compound; space group; system; method; volume [A^3/atom]; experimental value
orthorhombic AsAu₂In; No. 31; -; LDA; 19; -
cubic GaTe; No. 216; -; rev-vdW-DF2; 36; GaTe (C2/m): volume 29.94 Å³/atom (diffraction)
monoclinic PtSnTe₄; No. 10; -; PBE+D3(BJ); 27; -
tetragonal O₆PbSrTi₂; No. 99; uniaxial [110] strain of +1.5%; PBE; 13; -